Q: What does PBE give for NiAuIn2 (P2/m) (-1.5% biaxial strain in the (100) plane)?
A: The volume is 20.2 Å³ per atom.

Task: estimate the PBE result for BaCaZr2O6 (P4/mmm) (at 4 GPa).
Answer: volume 14.2 Å³ per atom

Q: What does SevenNet-l3i5 (machine-learned potential) give for A15 Cr3Ge?
A: The volume is 12.1 Å³ per atom.

Q: What does PBEsol give for Zr2N (P42/mnm) (-4.5% biaxial strain in the (001) plane)?
A: The volume is 14.8 Å³ per atom.

Q: What does PET-OMat-S (machine-learned potential) give for Na5LiS6 (Amm2) (-0.75% biaxial strain in the (001) plane)?
A: The volume is 21.8 Å³ per atom.

Task: estimate the revPBE+D3(BJ) result for CdCl2 (R-3m) (+1% biaxial strain in the (0001) plane).
Answer: volume 24.8 Å³ per atom
When unstrained CdCl2 (R-3m) is measured, the volume is 24.94 Å³/atom (diffraction).

Q: What does PET-OMat-S (machine-learned potential) give for Nb4VC2N3 (Cm) (-1% biaxial strain in the (001) plane)?
A: The volume is 10.7 Å³ per atom.

Task: estimate the PBE result for rock salt SnSe.
Answer: volume 27.8 Å³ per atom
Experiment gives it a volume of 27.27 Å³/atom (diffraction).

Q: What does PBEsol give for 3R-CaSi2 (-2.4% biaxial strain in the (0001) plane)?
A: The volume is 21.0 Å³ per atom.
When unstrained CaSi2 (P-3m1) is measured, the volume is 22.25 Å³/atom (diffraction).

Task: estimate the SevenNet-0 (machine-learned potential) result for ThSbTe (P4/nmm) (+2% biaxial strain in the (100) plane).
Answer: volume 30.6 Å³ per atom

Q: What does PET-MAD-S 1.6 (machine-learned potential) give for defect chalcopyrite HgIn2Se4 (+0.75% biaxial strain in the (001) plane)?
A: The volume is 29.6 Å³ per atom.
Experiment gives unstrained HgIn2Se4 (I-4) a volume of 28.00 Å³/atom (diffraction).

Q: What does PBE give for InGa2As3 (P3m1)?
A: The volume is 25.7 Å³ per atom.

Task: estimate the MACE-MPA-0 (machine-learned potential) result for CaPbTi2O6 (I4mm).
Answer: volume 13.6 Å³ per atom

Q: What does PBEsol give for Sc2Ti2S7 (C2/m)?
A: The volume is 23.1 Å³ per atom.

Q: What does PET-OMAD-S+D3(BJ) (machine-learned potential) give for ZnCdSSe (Pm) (+1% uniaxial strain along [010])?
A: The volume is 22.8 Å³ per atom.

Task: estimate the PBE result for ZrSiC2 (P3m1) (+2% uniaxial strain along [1-100]).
Answer: volume 13.6 Å³ per atom

Task: estimate the PBE result for ordered Ge0.75Si0.25 (R3m).
Answer: volume 22.9 Å³ per atom

Q: What does rev-vdW-DF2 give for MgPb3O4 (I4mm) (+0.75% biaxial strain in the (001) plane)?
A: The volume is 19.5 Å³ per atom.

Q: What does PBE give for Mg3AsBi (Cmme) (at 1 GPa)?
A: The volume is 26.6 Å³ per atom.

Task: estimate the PET-MAD-S 1.6 (machine-learned potential) result for PbSi (I-4m2).
Answer: volume 24.5 Å³ per atom

Q: What does PBE give for CuPt-ordered In0.5Ga0.5Sb (R3m)?
A: The volume is 33.6 Å³ per atom.

Task: estimate the PBE result for Au (Im-3m).
Answer: volume 18.0 Å³ per atom
In experiments on Au (Fm-3m), the volume is 16.88 Å³/atom (293 K, diffraction).

Task: estimate the PBE result for GaAl2B2N5 (R3m) (-1.2% uniaxial strain along [0001]).
Answer: volume 8.9 Å³ per atom

Task: estimate the PBE+U result for Mn2Pb3O8 (C2).
Answer: volume 16.1 Å³ per atom